According to DD-r²SCANH with spin-orbit coupling, Cl1 Cs1 O6 Sb4 (space group P6/mmm, #191) has a computed electronic band gap of 5.07 eV. According to HSE06 with spin-orbit coupling, Li2 Mg1 S4 Sn1 (space group P4122, #91) has a computed electronic band gap of 2.29 eV. At the r²SCAN+rVV10 level, Au2 Ba1 S2 (space group I41/amd, #141) shows an atomic volume of 26.3 Å3/atom. In the lab, it shows a volume of 26.10 Å³/atom (293 K, diffraction). According to r²SCAN+U, with Eu²⁺ and U = 5 eV, EuMg(SO4)2 (space group P-3) has a bottom of the unoccupied 4f states (r2SCAN+U) of 13.3 eV and an uppermost filled 4f level position calculated with r2SCAN + Hubbard U of 2.3 eV. According to HSE, Br6 Cu1 In1 Rb2 (space group I4/m, #87) has a computed smallest direct gap of 0.94 eV. According to HSE, Ni1 S4 Se1 Ta2 (space group Cmcm, #63) has a computed electronic band gap of 0.10 eV. At the r²SCAN level, O6 Si1 Zr2 (space group C2/c, #15) shows an atomic volume of 10.6 Å3/atom. According to r²SCAN, Ga2 Mn4 Ti1 Zn1 (space group I41/amd, #141) has a net spin moment of 1.46 μ_B/atom. At the r²SCAN+U level, trititanium pentoxide (Ti3O5) (space group Cmc21, #36) shows a net spin moment of 0.00 μ_B/atom. According to HSE, Ba1 H2 O10 V2 Zn3 (space group R-3m, #166) has a computed electronic band gap of 4.66 eV. At the r²SCAN+D4 level, CH4O2Se (space group P-1, #2) shows an atomic volume of 10.4 Å3/atom. At the r²SCAN level, Co4 Mn1 Th1 (space group P63/mmc, #194) shows a maximum local moment m_max of 3.20 μB, a magnetic polarization J of 1.19 T, an abs((N_↑ − N_↓)/(N_↑ + N_↓)) at EF of 63 % and an energy of the lowest non-ferromagnetic order relative to the ferromagnetic state of 138 meV per magnetic atom. According to GGA-PBE, Al2 O13 V4 (space group C2, #5) has a theoretical density of 1.43 g/cc, an energy relative to competing phases of 38 meV/atom and an atomization energy per atom of 6.12 eV per atom. At the r²SCAN+rVV10 level, Ga1 Sn1 Sr1 (space group P63/mmc, #194) shows an atomic volume of 27.9 Å3/atom. Experimentally, it has a volume of 27.91 Å³/atom (diffraction). At the r²SCAN+rVV10 level, CaMo3N6 (space group P63/mcm) shows a formation energy of -0.41 eV per atom. At the r²SCAN level, Li2 N2 U1 (space group P-3m1, #164) shows an atomic volume of 11.7 Å3/atom.